First-principles data

In experiments on Co2MnSn (Fm-3m), the formation enthalpy is -62.5 kJ/mol (give or take 0.029, at 298 K, by direct synthesis calorimetry).
Task: estimate the rVV10 result for Co2MnSn (Fm-3m).
Answer: formation energy per atom -0.05 eV/atom

Experimentally, CuH (P63mc) has a = 2.899, c = 4.623 Å (wurtzite).
Task: estimate the optB88-vdW result for wurtzite copper(I) hydride.
Answer: length of lattice vector a 2.860 Å and c 4.612 Å

In experiments on IrSi (Pnma), the volume is 13.99 Å³/atom (diffraction).
Task: estimate the r²SCAN result for orthorhombic iridium monosilicide.
Answer: cell volume per atom 14.1 Å3/atom

In experiments on RbH (Fm-3m), the volume is 27.35 Å³/atom (298 K, diffraction).
Task: estimate the HSE06+D3 result for rock-salt rubidium hydride.
Answer: cell volume per atom 24.9 Å3/atom

Q: What does GGA-PBE give for K3GdF6 (P21/c)?
A: The cell volume per atom is 19.9 Å3/atom.

Measurements on Sb2Se3 (Pnma) find a formation enthalpy of -0.2645 eV/atom (orthorhombic, 298 K).
Task: estimate the MACE-MPA-0 (a learned potential that was trained on PBE), at its own relaxed structure and not DFT's result for orthorhombic Sb2Se3 (Pnma).
Answer: formation energy per atom -0.27 eV/atom

Q: What does rVV10 give for CeOs4P12 (Im-3)?
A: The elastic stiffness constant C33 is 318 GPa, the elastic stiffness constant C44 is 113 GPa and the elastic stiffness constant C66 is 113 GPa.

When SnSe2 (P-3m1) is measured, the volume is 25.64 Å³/atom (diffraction).
Task: estimate the PET-MAD (a learned potential that was trained on r²SCAN), at its own relaxed structure and not DFT's result for 1T-tin(IV) selenide.
Answer: cell volume per atom 27.1 Å3/atom

Experimentally, LiCoO2 (R-3m) has a highest zone-centre phonon of 595 cm⁻¹ (rhombohedral layered, Raman spectroscopy).
Q: What does B3LYP give for layered lithium cobaltate (R-3m) (remark: without LO-TO splitting)?
A: The highest Γ-point phonon frequency is 612 cm^-1.

In experiments on SrMoO4 (I41/a), the highest zone-centre phonon is 886 cm⁻¹ (powder, FT-Raman).
Task: estimate the PBE0 result for scheelite-type strontium molybdate(VI) (I4_1/a) (remark: without LO-TO splitting).
Answer: highest Γ-point phonon frequency 934 cm^-1

Experiment gives RbF (Fm-3m) an electronic permittivity of 1.9 (NaCl type, infrared reflectivity oscillator fit).
Task: estimate the DFT-LDA result for B1 rubidium fluoride.
Answer: optical dielectric constant 2.23

Task: estimate the GGA-PBE result for hexagonal perovskite Ba5Ta4O15 (remark: of the electrons alone, at long wavelengths).
Answer: index of refraction 2.17 and optical birefringence 0.119